First-principles data

With r2SCAN, we obtain for AlTa (P3m1, #156) an atomic volume of 17 Å³/atom.
Calculations on BaZn2Sn2 (P4/nmm, #129) (-1% equibiaxial strain in (001)) with PET-OMat-S (machine-learned potential) yield an atomic volume of 26 Å³/atom. Experimentally, unstrained BaZn2Sn2 (P4/nmm) has a volume of 24.92 Å³/atom (diffraction).
Calculations on cubic PbZrO3 with PBEsol yield an atomic volume of 14 Å³/atom. As measured, PbZrO3 (Pbam) has a volume of 14.25 Å³/atom (300 K, diffraction).
With PBEsol, we obtain for YSc2In2N5 (Immm, #71) (-2% equibiaxial strain in (100)) an atomic volume of 12 Å³/atom.
Calculations on α-CsSnI3 (Pm-3m, #221) with PBE yield an atomic volume of 50 Å³/atom. As measured, CsSnI3 (Pnma) has a volume of 43.59 Å³/atom (300 K, diffraction).
With PBE, we obtain for ordered Hf0.75Ti0.25O2 (I-42m, #121) an atomic volume of 11 Å³/atom.
Calculations on ordered W0.5Mo0.5S2 (Pm, #6) (+1% equibiaxial strain in (001)) with PET-OMAD-S+D3(BJ) (machine-learned potential) yield an atomic volume of 17 Å³/atom.
With PBEsol, we obtain for ordered Hf0.125Zr0.75Ti0.125N (P2/m, #10) an atomic volume of 11 Å³/atom.